Calculated properties

CrZr6Sb2 (P-62m), -1% uniaxial strain along [1-100] by PBEsol+DMFT → largest long-lived d-shell local moment in the paramagnetic state 0.485 μ_B, instantaneous d-shell moment (maximum over sites) 2.090 μ_B, quasiparticle mass enhancement factor m*/mb 1.089
Hf4Pt4Zn3Cd (P-1) by SCAN+rVV10 → calculated Eg 0.00 eV
TaP (I41md), +3% biaxial strain in the (100) plane by vdW-DF-cx → average volume per atom 16.2 Å³ per atom
TaPb2ScO6 (P4/mmm), at 8 GPa by r2SCAN (remark: doubtful) → CBM effective mass 0.46 m_0
InB2 (P6/mmm) by r2SCAN → average volume per atom 11.7 Å³ per atom
HfSiO4 (F-43m), +2.4% uniaxial strain along [110], other dimensions held by G0W0+BSE → binding energy Eb of the lowest-energy direct exciton 1.247 eV, BSE refractive index at 589 nm 1.587
Ti4RuCo4Ni (P4/mmm), -1.5% biaxial strain in the (001) plane by PBEsol → density of states N(E) averaged over approximately EF ± 0.2 eV 1.007 states/eV per atom, elastic strain energy 7.854 meV per atom, half-trace of the in-plane stress tensor (compression negative) -6.168 GPa
PdCo3 (P-6m2), spins ferromagnetic by HSEsol → total magnetic moment per atom 1.45 μ_B/atom
ordered Ba0.5Ca0.5Te (P4/mmm) by LDA → GH 21.64 GPa, E_Hill 54.70 GPa, elastic constant C11 66.07 GPa, elastic constant C12 39.04 GPa, elastic constant C13 10.61 GPa
Sc5Ge3 (P63/mcm), +2.4% uniaxial strain along [1-100] by r2SCAN → density of states N(E) averaged over approximately EF ± 0.4 eV 0.598 states/eV per atom, elastic strain energy 6.658 meV per atom, applied uniaxial stress (σ > 0 for tension) 4.329 GPa
Rb2CsPO4 (I-42m) by TASK (remark: doubtful) → directionally averaged hole effective mass (harmonic mean) 5.057 m_0
NaBaAgGeS4 (I-4) by PBEsol → Debye temperature ΘD from the average sound velocity 228.2 K
AuRbF4 (P4/mmm) by PBEsol → average volume per atom 19.2 Å³ per atom [measured: AuRbF4 (I4/mcm): volume = 18.86 Å³/atom (diffraction)]
Sc4Pd3Zn (P4/mmm) by HSE06 (remark: doubtful: it includes the strain energy of another functional's geometry) → formation energy -0.89 eV/atom
HgMn5 (Cmmm) by PBEsol → density of states N(E) averaged over approximately EF ± 0.2 eV 0.971 states/eV per atom, spin polarization P close to the Fermi level 12.98 %, GH 98.37 GPa, E_Hill 250.5 GPa, largest on-site spin moment 3.280 μ_B, polycrystalline Poisson's ratio ν (Hill average) 0.273
Sr2WO4 (I4/mmm) by PBEsol → lowest zone-centre optic mode frequency (negative when imaginary) 97.73 cm-1
Cd2WVN4 (P-6m2) by MS-B86bl → average volume per atom 11.3 Å³ per atom
ordered Cs0.5K1.5S (P-4m2) by r2SCAN → CBM effective mass 0.37 m_0
Fe2ZrSb (P63/mmc) by AM05 (remark: not the ground state) → total magnetic moment per atom 0.55 μ_B/atom
NiPt9Mg2 (P4/mmm) by PBEsol → calculated Eg 0.00 eV
CuRu2Zr3 (P4/mmm) by LDA (remark: doubtful: it includes the strain energy of another functional's geometry) → formation energy -0.44 eV/atom
Cu2USr2S5 (C2/m) by r2SCAN → calculated Eg 0.00 eV
Ga2Sr3As4 (C2/m), +0.5% uniaxial strain along [010] by PBEsol → density of states N(E) averaged over approximately EF ± 0.2 eV 0.107 states/eV per atom, elastic strain energy 0.109 meV per atom, applied uniaxial stress (σ > 0 for tension) 0.353 GPa
NiVGe (P-6m2) by PBEsol → average volume per atom 12.5 Å³ per atom
MnFe5Pd2 (Pmmm), +1% biaxial strain in the (001) plane by r2SCAN → calculated Eg 0.00 eV
Rb3KMg2Pb2 (Pm) by r2SCAN → average volume per atom 43.2 Å³ per atom
Ir3FeZr4 (I4/mmm) by PBEsol → formation energy -0.66 eV/atom
Mo6WTa5 (Immm) by r2SCAN → compression modulus 251 GPa
Ga2AgAu2La (P-3m1) by PET-OMat-S (machine-learned potential) → compression modulus 82 GPa
ZrTiO4 (I41md), at 9 GPa by LDA+U → calculated Eg 2.69 eV [measured: ZrTiO4 (alloy, Pbcn) at ambient pressure: band gap = 3.65 eV (diffuse reflectance at room temperature)]
Sr2LuBiO6 (C2/m) by r2SCAN → average volume per atom 14.7 Å³ per atom
Sr2SiPtO6 (I4/m) by r2SCAN (remark: doubtful) → directionally averaged hole effective mass (harmonic mean) 1.558 m_0